DFT results

When a (11-20) slab of trigonal BaGa4Sn [P3m1, #156] (slab thickness = 7.1 Å) is calculated with PBEsol (remark: doubtful), the work function Φ is 3.27 eV.
We ran LDA on the (100) surface of D022 TiAl3 [I4/mmm] (7.6 Å film) and found that its work function Φ is 4.22 eV.
We ran PBEsol on a (010) slab of orthorhombic CoPdAs [Pnma, #62] (slab thickness = 5.5 Å) and found that its work function Φ is 4.74 eV.
We ran r2SCAN on the (001) surface of Ti [Fm-3m] (14.2 Å film) and found that its work function Φ is 4.03 eV. As measured, Ti (P63/mmc) has a work function of 4.33 eV.
We ran PBE+D2 on a (100) slab of monoclinic InAl6 [C2/m, #12] (slab thickness = 9.4 Å) and found that its work function Φ is 4.07 eV.
We ran r2SCAN on a (110) film of MnCo2Si (thickness ~8 Å, Ni replacing the outermost Co atoms) and found that its work function Φ is 4.77 eV.
We ran PBEsol on a (010) film of CoNiSi2 (thickness t ≈ 12 Å (ordered-cell indices), Ir substitution at the outermost Co sites) and found that its work function Φ is 4.66 eV.
We ran PBE on the (100) surface of ε-Ti2N [P42/mnm] (9.9 Å film) and found that its work function Φ is 3.30 eV.
When Pb substituting for In (next to 1 S and 3 Se) in a sheet of In2SSe2 (12.5% Pb) is calculated with PBEsol (remark: doubtful), the work function Φ is 5.87 eV.
We ran PBE+D3(BJ) on a sheet of TaNbS2Se2 [C2/m] (2 layers) and found that its work function Φ is 5.00 eV.
When a Cd atom occupying an In lattice site in a sheet of InGaSSe (on 1 of 9 sublattice sites) is calculated with PBEsol (remark: doubtful), the work function Φ is 6.06 eV.
We ran PBE on Sb substituting for S in a sheet of GeS (25% Sb) (remark: doubtful) and found that its work function Φ is 4.22 eV.
We ran LDA on a (100) slab of tetragonal TiRuO4 [P-42_1m, #113] (slab thickness = 7.0 Å) and found that its work function Φ is 6.50 eV.
When a (001) film of MnP (manganese phosphide) (thickness ~9 Å, Te replacing the outermost P atoms) is calculated with PBEsol, the work function Φ is 4.35 eV.
When a (010) slab of orthorhombic CoNiGeSi [Pmc2_1, #26] (slab thickness = 11.6 Å) is calculated with PBEsol, the work function Φ is 4.37 eV.
When a (110) slab of CsCl-type ruthenium aluminide (slab thickness = 8.4 Å) is calculated with LDA, the work function Φ is 4.94 eV.